Simulation summary

- BiAsSe3, neutral Se vacancy (next to 3 Bi) in a sheet, 45-atom cell: DFT-PBEsol calculated largest energy gap near the Fermi level 0.495 eV, calculated E_LUMO − E_HOMO 0.495 eV
- tritin tetroxide (No. 14), Cu_Sn defect (6-fold site), 1 in every 12 substituted: hybrid DFT (HSE06) (remark: doubtful: the moment doesn't fit the electron count, so bands are partly filled on this k-mesh) calculated largest energy gap near the Fermi level 0.994 eV, calculated E_LUMO − E_HOMO 0.000 eV, net spin magnetisation per cell 1.75 μ_B, maximum spin magnetic moment on a single atom 1.083 μ_B [experiment: Sn3O4 (P21/c): band gap 2.61 eV (nanostructure, diffuse reflectance)]
- O7 Ta1 Y3 (No. 63), La_Y defect (8-fold site), 1 in every 12 substituted: DFT (r2SCAN) calculated largest energy gap near the Fermi level 4.109 eV, calculated E_LUMO − E_HOMO 4.109 eV
- GeCu2O4 (C2/c): hybrid DFT (HSE06) calculated largest energy gap near the Fermi level 3.194 eV, calculated E_LUMO − E_HOMO 3.194 eV, maximum spin magnetic moment on a single atom 0.740 μ_B [experiment: GeCu2O4 (I41/amd): ordered moment 0.89 μB (for Cu, 2 K, neutron powder diffraction)]
- ScSbSe2Te, neutral Te vacancy (next to 3 Sb) in a sheet, 30-atom cell: hybrid DFT (HSE06) calculated largest energy gap near the Fermi level 0.668 eV, calculated E_LUMO − E_HOMO 0.668 eV
- γ-Ge3N4 (Fd-3m), Rh substituting for Ge (4-fold site), 1 in 12: B3LYP (remark: doubtful: the run may have ended in a false, metastable or unconverged electronic or spin state) calculated largest energy gap near the Fermi level 0.360 eV, calculated E_LUMO − E_HOMO 0.000 eV, net spin magnetisation per cell 0.250 μ_B, maximum spin magnetic moment on a single atom 0.169 μ_B
- In1 Na1 P1 (No. 12): vdW-DF3-opt1 calculated largest energy gap near the Fermi level 0.465 eV, calculated E_LUMO − E_HOMO 0.465 eV
- ordered Sn₀.₂₅Ge₀.₇₅Te (No. 160), neutral Ge_Sn defect, supercell of 32 atoms: hybrid DFT (HSE06) calculated largest energy gap near the Fermi level 0.517 eV, calculated E_LUMO − E_HOMO 0.517 eV
- Bi2 Fe1 In1 O6 (No. 146), neutral Vac_O defect (4-fold site), supercell of 30 atoms: DD-r2SCANH calculated largest energy gap near the Fermi level 1.714 eV, calculated E_LUMO − E_HOMO 1.714 eV, net spin magnetisation per cell 15 μ_B, maximum spin magnetic moment on a single atom 4.185 μ_B
- Br3 Cs1 Li2 (No. 115), Te_Br defect (4-fold site), 1 in every 24 substituted: DD-PBE0 (remark: doubtful) calculated largest energy gap near the Fermi level 3.114 eV
- Ag5 F8 La1 (No. 119): hybrid DFT (HSE06) calculated largest energy gap near the Fermi level 2.649 eV, calculated E_LUMO − E_HOMO 2.649 eV
- Ag2 S2 Se1 Te1 (No. 36), Sb_Se defect, 1 in every 4 substituted: r2SCAN+D4 calculated largest energy gap near the Fermi level 0.573 eV, calculated E_LUMO − E_HOMO 0.000 eV